Calculated properties

full-Heusler Ni₂NbSn was studied in rVV10, where its formation energy equals -0.16 eV per atom.

Within LAK, orthorhombic Pd(IO₃)₂ (Pbca, #61) is found to have a formation energy of -0.42 eV per atom.

Within rev-vdW-DF2, hexagonal GeO₂ is found to have a formation energy of -1.69 eV per atom. When it is measured, the formation enthalpy is -132.2 kcal/mol (hexagonal, 298 K).

Within BEEF-vdW, half-Heusler MnIrSn is found to have a formation energy of -0.15 eV per atom.

Within r2SCAN+D3, monoclinic cesium cadmium indium telluride CsCdInTe₃ (C2/c, #15) is found to have a formation energy of -0.80 eV per atom.

olivine-type BeAl₂O₄ was studied in r2SCAN+D4, where its formation energy equals -3.28 eV per atom. Measurements on it find a formation enthalpy of -2301 kJ/mol (298 K, Kubaschewski's thermochemical tables).

tetragonal thallium lead telluride Tl₄PbTe₃ (I4/mcm, #140) was studied in HSE06+D3, where its formation energy equals -0.35 eV per atom.

Within PBEsol, cubic RbBH₄ (F4̄3m, #216) is found to have a formation energy of -0.40 eV per atom. In experiments on RbBH4 (Fm-3m), the formation enthalpy is -246 kJ/mol (298 K).

Within rev-vdW-DF2, cubic yttrium boride YB₆ (Pm3̄m, #221) is found to have a formation energy of -0.41 eV per atom.

Within revPBE, cubic ruthenium selenide RuSe₂ (Pa3̄, #205) is found to have a formation energy of -0.33 eV per atom. Measurements on it find a formation enthalpy of -175.3 kJ/mol (298 K).

orthorhombic BaZnOS (Cmcm, #63) was studied in HSE06, where its formation energy equals -1.92 eV per atom.

Within revPBE+D3, rhombohedral KIO₃ is found to have a formation energy of -0.95 eV per atom. As measured, KIO3 (P1) has a formation enthalpy of -508.2 kJ/mol (298 K).

Within PBE0, tetragonal PbTiO₃ is found to have a formation energy of -2.40 eV per atom. Measurements on it find a formation enthalpy of -1198.7 kJ/mol (macedonite, 298.15 K).

hexagonal molybdenum germanide Mo₅Ge₃ (P6₃/mcm, #193) was studied in r2SCAN, where its formation energy equals 0.00 eV per atom.

CdI2-type TiCl2 (P-3m1) was studied in PBEsol, where its formation energy equals -1.56 eV per atom. When it is measured, the formation enthalpy is -513.8 kJ/mol (298 K).

O3-LiCoO₂ was studied in BEEF-vdW, where its formation energy equals -1.50 eV per atom. Measurements on LiCoO2 (R-3m) find a formation enthalpy of -678.1 kJ/mol (powder, 298 K, high-temperature oxide melt drop solution calorimetry).

Within revPBE, triclinic KAg₂SbS₃ (P1̄, #2) is found to have a formation energy of -0.43 eV per atom.

cubic Sc-Ni compound ScNi (Pm3̄m, #221) was studied in BLYP, where its formation energy equals -0.60 eV per atom. In the lab, it shows a formation enthalpy of -89.3 kJ/mol, or -0.463 eV per atom (give or take 0.024, by direct synthesis calorimetry).

orthorhombic CaSnO₃ was studied in PBE, where its formation energy equals -2.22 eV per atom.

Within r2SCAN, tetragonal InPS₄ (I4̄, #82) is found to have a formation energy of -0.49 eV per atom.

Within LAK, Heusler Co₂TiSi is found to have a formation energy of -0.54 eV per atom. As measured, Co2TiSi (Fm-3m) has a formation enthalpy of -245 kJ/mol, or -0.636 eV per atom (give or take 0.018, at 298 K, by direct synthesis calorimetry).

Within B3LYP, cubic ZrO2 (Fm-3m) is found to have a formation energy of -3.69 eV per atom. In experiments on ZrO2 (P21/c), the formation enthalpy is -1101 kJ/mol (at 298.15 K).

Within PBE+D3, orthorhombic rhenium phosphide Re₂P (Pnma, #62) is found to have a formation energy of -0.39 eV per atom.

Within MACE-MPA-0 (a learned potential that was trained on PBE), at its own relaxed structure and not DFT's, orthorhombic Na₂SiO₃ (Cmc2₁, #36) is found to have a formation energy of -2.31 eV per atom. In experiments on Na2SiO3 (Cmc21), the formation enthalpy is -363 kcal/mol (298 K).

Within PBEsol, monoclinic CeWO₄Cl (Pc, #7) is found to have a formation energy of -2.59 eV per atom.

Within r2SCANh, rock-salt SrS is found to have a formation energy of -2.50 eV per atom. As measured, it has a formation enthalpy of -452.7 kJ/mol (cubic, 298 K).

monoclinic KSb₅S₈ (Pc, #7) was studied in r2SCAN+rVV10, corrected for spin-orbit coupling, where its formation energy equals -0.48 eV per atom.

Within r2SCAN+D3, rock-salt VN is found to have a formation energy of -1.27 eV per atom. In the lab, it shows a formation enthalpy of -217.1 kJ/mol, or -1.125 eV/atom (cubic, 298 K).

hexagonal LiIO₃ (P6₃, #173) was studied in HSE06, where its formation energy equals -0.87 eV per atom. In experiments on it, the formation enthalpy is -120.31 kcal/mol (298 K).

L12 Fe3Pt (Pm-3m) was studied in PBE+D3, where its formation energy equals -0.04 eV per atom.

CrB-type ScSi (Cmcm) was studied in vdW-DF3-opt2, where its formation energy equals -0.87 eV per atom.

Within HSE06, CsCl-type CsI (Pm-3m) is found to have a formation energy of -1.67 eV per atom. When it is measured, the formation enthalpy is -348 kJ/mol (298 K).